Computed values

- TiTaAl2 in Pmmm, at 3 GPa: GGA-PBEsol a-axis lattice constant 2.796 Å, b 4.039 Å, unit-cell parameter c 5.567 Å, calculated density 7.469 g/cm3, mean NN distance 2.771 Å, minimum first-shell distance around Al 2.758 Å
- orthorhombic La2AuCuSe4 in Pma2, No. 28, -1.2% biaxial strain in the (001) plane: GGA-PBEsol a-axis lattice constant 7.603 Å, b 7.498 Å, unit-cell parameter c 6.491 Å, calculated density 7.667 g/cm3, mean NN distance 2.598 Å, minimum first-shell distance around Se 2.398 Å
- AlN in F-43m: GGA-PBE a-axis lattice constant 4.401 Å, calculated density 3.194 g/cm3, mean NN distance 1.906 Å, minimum first-shell distance around Al 1.906 Å, distance from aluminum to the furthest atom in its first coordination sphere 1.906 Å; vs expt.: a = 4.38 Å (zincblende, metastable polytype); AlN (P63mc): density 3.23 g/cm³ (typical polycrystalline ceramic)
- tetragonal Sr2HfTiO6 in P4/m, No. 83: GGA-PBE a-axis lattice constant 5.667 Å, unit-cell parameter c 4.086 Å, calculated density 6.297 g/cm3, mean NN distance 2.132 Å
- monoclinic NbSb2 in C2/m, No. 12, -1.2% biaxial strain in the (010) plane: r²SCAN a-axis lattice constant 10.16 Å, b 3.708 Å, unit-cell parameter c 8.296 Å, calculated density 8.260 g/cm3, mean NN distance 2.848 Å, minimum first-shell distance around Sb 2.785 Å; vs expt.: NbSb2 (C2/m): a = 10.237, b = 3.631, c = 8.331 Å (polycrystal, 295 K, X-ray diffraction, on the paper's own axes); unstrained NbSb2 (monoclinic, C2/m): density 8.22 g/cm³
- KLaTi2O6 in Amm2, -2% uniaxial strain along [001]: GGA-PBE a-axis lattice constant 7.915 Å, b 5.582 Å, unit-cell parameter c 5.493 Å, calculated density 5.059 g/cm3, mean NN distance 2.087 Å, average transverse strain 0.316 %
- orthorhombic BaSrZr2O6 in Amm2, No. 38, -3% biaxial strain in the (010) plane: GGA-PBE a-axis lattice constant 8.154 Å, b 6.072 Å, unit-cell parameter c 5.779 Å, calculated density 5.843 g/cm3, mean NN distance 2.199 Å, minimum first-shell distance around O 2.017 Å
- orthorhombic V2In3MnO9 in Ama2, No. 40: PBE+U a-axis lattice constant 12.48 Å, b 5.926 Å, unit-cell parameter c 10.22 Å
- Zr2CSn MAX phase in P63/mmc, No. 194: r²SCAN a-axis lattice constant 3.382 Å, unit-cell parameter c 14.61 Å, calculated density 7.189 g/cm3, mean NN distance 2.512 Å; vs expt.: a = 3.358, c = 14.57 Å (211 MAX phase), density 7.2 g/cm³ (theoretical density from lattice parameters)
- Zr6Mn7Ga8Sn8 in I4/mmm: GGA-PBE a-axis lattice constant 9.105 Å, unit-cell parameter c 13.18 Å
- trigonal MoCrS2Se2 in P3m1, No. 156: rev-vdW-DF2 a-axis lattice constant 3.183 Å, unit-cell parameter c 12.63 Å, calculated density 5.542 g/cm3, mean NN distance 2.399 Å, minimum first-shell distance around Mo 2.404 Å, distance from molybdenum to the furthest atom in its first coordination sphere 2.525 Å
- NiCO3 in R-3c, no spin: GGA-PBE a-axis lattice constant 4.600 Å, unit-cell parameter c 14.94 Å, calculated density 4.320 g/cm3, mean NN distance 1.454 Å; vs expt.: NiCO3 (R-3c): a = 4.598, c = 14.723 Å (diffraction), density 4.4 g/cm³
- hexagonal VMn6Sn6 in P6/mmm, No. 191: GGA-PBE a-axis lattice constant 5.373 Å, unit-cell parameter c 8.980 Å
- PbTiO3 in Amm2, +2% biaxial strain in the (001) plane: GGA-PBE a-axis lattice constant 3.986 Å, b 5.805 Å, unit-cell parameter c 5.776 Å, calculated density 7.530 g/cm3, mean NN distance 1.987 Å, minimum first-shell distance around Ti 1.833 Å; vs expt.: unstrained PbTiO3 (P4mm): density 7.9 g/cm³ (single crystal)
- Ti7C3N4 in R3m, +0.75% biaxial strain in the (11-20) plane: r²SCAN a-axis lattice constant 3.034 Å, unit-cell parameter c 52.27 Å, calculated density 5.136 g/cm3, mean NN distance 2.129 Å, minimum first-shell distance around Ti 2.114 Å, distance from titanium to the furthest atom in its first coordination sphere 2.190 Å
- ZrPtS2Se2, sheet, +3% uniaxial strain along a shortest lattice vector: r²SCAN a-axis lattice constant 3.786 Å, b 6.059 Å, mean NN distance 2.473 Å, thickness between the outermost atoms 3.146 Å, minimum first-shell distance around S 2.421 Å, distance from sulfur to the furthest atom in its first coordination sphere 2.600 Å
- tetragonal NbP in I41md, No. 109, -0.8% biaxial strain in the (001) plane: GGA-PBEsol a-axis lattice constant 3.292 Å, unit-cell parameter c 11.38 Å, calculated density 6.672 g/cm3, mean NN distance 2.513 Å, minimum first-shell distance around P 2.513 Å, distance from phosphorus to the furthest atom in its first coordination sphere 2.513 Å; vs expt.: unstrained NbP (NbAs type, I41md): a = 3.33, c = 11.38 Å; unstrained NbP (β, I41md): density 6.48 g/cm³
- cubic TiNbRuAl in F-43m, No. 216, at 5 GPa: GGA-PBE a-axis lattice constant 6.276 Å, calculated density 7.223 g/cm3, mean NN distance 2.718 Å, minimum first-shell distance around Ti 2.718 Å, distance from titanium to the furthest atom in its first coordination sphere 2.718 Å, change in cell volume -2.766 %
- monoclinic Be2Gd2O5 in C2/c, No. 15: PBE+U a-axis lattice constant 7.562 Å, b 7.156 Å, unit-cell parameter c 7.185 Å, angle β between the conventional lattice vectors a and c 91.30 °
- Ba2ZrTaO6 in P4/mmm: r²SCAN a-axis lattice constant 4.147 Å, unit-cell parameter c 8.320 Å, calculated density 7.460 g/cm3, mean NN distance 2.229 Å
- monoclinic Cs2HgCl4 in P21, No. 4: GGA-PBEsol a-axis lattice constant 7.430 Å, b 7.362 Å, unit-cell parameter c 9.718 Å, calculated density 4.035 g/cm3, mean NN distance 2.758 Å, angle β between the conventional lattice vectors a and c 109.7 °
- monoclinic LuFe2O4 in C2/m, No. 12, +1% biaxial strain in the (001) plane: GGA-PBE a-axis lattice constant 5.926 Å, b 3.468 Å, unit-cell parameter c 8.630 Å, calculated density 6.779 g/cm3, mean NN distance 2.006 Å, minimum first-shell distance around Fe 1.963 Å; vs expt.: LuFe2O4 (C2/m): a = 5.956, b = 3.437, c = 8.643 Å (synchrotron X-ray and neutron powder diffraction, on the paper's own axes)
- SnSi5C2 in Cm, -1.5% biaxial strain in the (001) plane: r²SCAN a-axis lattice constant 11.87 Å, b 3.502 Å, unit-cell parameter c 6.245 Å, calculated density 3.669 g/cm3, mean NN distance 2.030 Å, minimum first-shell distance around Si 1.883 Å
- monoclinic TaNbC2 in Cm, No. 8: GGA-PBEsol a-axis lattice constant 16.33 Å, b 3.141 Å, unit-cell parameter c 5.446 Å, calculated density 11.26 g/cm3, mean NN distance 2.213 Å, angle β between the conventional lattice vectors a and c 109.4 °
- W5GeSi9 in Fmm2: GGA-PBE a-axis lattice constant 4.587 Å, b 22.93 Å, unit-cell parameter c 7.904 Å, calculated density 9.945 g/cm3, mean NN distance 2.611 Å, minimum first-shell distance around Si 2.598 Å
- orthorhombic Ca4Pd4NiAs5 in Cmcm, No. 63: GGA-PBE a-axis lattice constant 4.200 Å, b 32.38 Å, unit-cell parameter c 8.393 Å
- trigonal Se, +3% biaxial strain in the (0001) plane: r2SCAN+D3(BJ) (remark: doubtful) a-axis lattice constant 4.454 Å; vs expt.: unstrained Se (gray, P3121): a = 4.36, c = 4.95 Å (298 K)
- Bi2Se in P-3m1: GGA-PBEsol a-axis lattice constant 4.168 Å, unit-cell parameter c 23.98 Å, calculated density 9.149 g/cm3, mean NN distance 3.011 Å, minimum first-shell distance around Se 2.930 Å, distance from selenium to the furthest atom in its first coordination sphere 3.226 Å
- tetragonal RbKCl2 in P4/mmm, No. 123, -1.6% uniaxial strain along [001]: GGA-PBE a-axis lattice constant 3.924 Å, unit-cell parameter c 15.44 Å, calculated density 2.730 g/cm3, mean NN distance 3.370 Å, minimum first-shell distance around K 3.345 Å, distance from potassium to the furthest atom in its first coordination sphere 3.353 Å; vs expt.: unstrained K0.5Rb0.5Cl (alloy, rock salt, Fm-3m): density 2.434 g/cm³ (300 K, X-ray density)
- orthorhombic Al4P2AsSb in Pmm2, No. 25, +1% uniaxial strain along [100]: GGA-PBE a-axis lattice constant 4.095 Å, b 8.121 Å, unit-cell parameter c 5.707 Å, calculated density 3.207 g/cm3, mean NN distance 2.457 Å, minimum first-shell distance around Al 2.425 Å
- monoclinic ZnMnPO5 in C2/c, No. 15: PBE+U a-axis lattice constant 7.350 Å, b 8.332 Å, unit-cell parameter c 6.963 Å, angle β between the conventional lattice vectors a and c 117.6 °
- LuCrSn in Pnma: GGA-PBE a-axis lattice constant 7.339 Å, b 4.380 Å, unit-cell parameter c 8.350 Å